Task: estimate the rev-vdW-DF2 result for tetragonal Pt₂YGe₂ [P4/nmm, tetragonal] (P = 3 GPa).
Answer: volume 18.3 Å^3/atom

Task: estimate the SOGGA11 result for RbCuC2 [P4/mmm] (remark: doubtful: it relaxed to a cell whose proportions differ from the given one's by over 8%).
Answer: volume 31.2 Å^3/atom
As measured, it has a volume of 24.47 Å³/atom (diffraction).

Task: estimate the optPBE-vdW result for monoclinic C₁₈H₁₀Cl₂N₂O₄ [P2₁/c, monoclinic].
Answer: volume 10.4 Å^3/atom
When it is measured, the volume is 10.73 Å³/atom (300 K, diffraction).

Task: estimate the PBEsol result for monoclinic ScAgMgSe₃ [Cm, monoclinic].
Answer: volume 26.5 Å^3/atom

Q: What does HSE12s give for IrAgPtNiAl4 [Pmmm]?
A: The volume is 13.9 Å^3/atom.

Task: estimate the PBEsol result for tetragonal In₂CuSbSe₂ [I4̄m2, tetragonal].
Answer: volume 27.4 Å^3/atom

Q: What does SevenNet-0 (machine-learned potential) give for trigonal LaBaO₆I [P312, trigonal]?
A: The volume is 18.3 Å^3/atom.

Q: What does HISS give for orthorhombic SnVO₄ [Pmn2₁, orthorhombic]?
A: The volume is 11.9 Å^3/atom.

Task: estimate the MACE-MPA-0 (machine-learned potential) result for monoclinic Sn₃VS₄Te₄ [C2, monoclinic].
Answer: volume 28.5 Å^3/atom

Q: What does HSE06+D3 give for monoclinic SeBr₃ [Cm, monoclinic]?
A: The volume is 34.2 Å^3/atom.

Task: estimate the PET-OMAD-S (machine-learned potential) result for trigonal Cs₆OTe₂ [P3̄m1, trigonal] (P = 0.5 GPa).
Answer: volume 39.1 Å^3/atom

Q: What does r2SCAN give for pre-perovskite PbTiO3 [I4/m]?
A: The volume is 14.7 Å^3/atom.
In experiments on it, the volume is 14.65 Å³/atom (293 K, diffraction).

Task: estimate the rVV10 result for monoclinic SiH₂Br₂ [C2/c, monoclinic].
Answer: volume 21.6 Å^3/atom

Q: What does r2SCAN+D3(BJ)-ATM give for C11H7N [P21] (at 6 GPa)?
A: The volume is 7.9 Å^3/atom.
Measurements on C11H7N (P21) at ambient pressure find a volume of 10.20 Å³/atom (100 K, diffraction).

Q: What does OFR2 give for cubic ZnPd₄Hf [F4̄3m, cubic]?
A: The volume is 16.0 Å^3/atom.

Q: What does SCAN+rVV10 give for ScSbTe [P4/nmm]?
A: The volume is 25.2 Å^3/atom.

Task: estimate the r2SCAN result for rhombohedral PtCdLa₂O₆ [R3̄, rhombohedral].
Answer: volume 13.8 Å^3/atom

Task: estimate the HSE06 result for monoclinic Rh₂SrSiGe [Cm, monoclinic].
Answer: volume 18.4 Å^3/atom

Q: What does vdW-DF3-opt2 give for NbS [P4/nmm]?
A: The volume is 15.7 Å^3/atom.
Experimentally, NbS (P-6m2) has a volume of 15.55 Å³/atom (diffraction).

Q: What does HSE06 give for tetragonal AuMgRbTe₂ [I4̄m2, tetragonal]?
A: The volume is 31.6 Å^3/atom.

Q: What does MACE-MPA-0+D3(BJ) (machine-learned potential) give for monoclinic Cd₃S₂Te [Cc, monoclinic]?
A: The volume is 28.1 Å^3/atom.

Q: What does r2SCAN give for tetragonal In₈Ag [I4/mmm, tetragonal] (P = 2 GPa)?
A: The volume is 24.0 Å^3/atom.

Task: estimate the HSE06 result for trigonal Bi₃Ga₃Au₄ [P3m1, trigonal].
Answer: volume 23.5 Å^3/atom

Q: What does PET-OMat-S+D3(BJ) (machine-learned potential) give for triclinic C₂H₇N₃O₂ [P1̄, triclinic]?
A: The volume is 7.9 Å^3/atom.
When it is measured, the volume is 7.98 Å³/atom (293 K, diffraction).

Task: estimate the r2SCAN result for orthorhombic AlAgTe₂ [Fdd2, orthorhombic].
Answer: volume 30.7 Å^3/atom
Experiment gives AlAgTe2 (I-42d) a volume of 29.31 Å³/atom (diffraction).

Q: What does MS-PBEl give for MgTiPd4 [Cmmm]?
A: The volume is 15.3 Å^3/atom.

Q: What does MACE-MPA-0+D3(BJ) (machine-learned potential) give for trigonal Sb₄S₃Se₂Te [P3m1, trigonal] (uniaxially strained by -1.5% along [11̄00])?
A: The volume is 26.3 Å^3/atom.

Task: estimate the PBEsol result for monoclinic Ru₂Nb₃TaSi₄ [Cm, monoclinic].
Answer: volume 14.8 Å^3/atom

Task: estimate the PBEsol result for orthorhombic In₃Cd₇O₂ [Cmmm, orthorhombic].
Answer: volume 21.1 Å^3/atom

Q: What does r2SCAN give for tetragonal Pd₅Ti₃ [P4/mmm, tetragonal] (P = 15 GPa)?
A: The volume is 14.3 Å^3/atom.

Task: estimate the r2SCAN result for trigonal InAlN₂ [P3m1, trigonal].
Answer: volume 12.9 Å^3/atom

Q: What does SevenNet-l3i5 (machine-learned potential) give for monoclinic SnCdCs₂TeSe₃ [Cm, monoclinic]?
A: The volume is 37.8 Å^3/atom.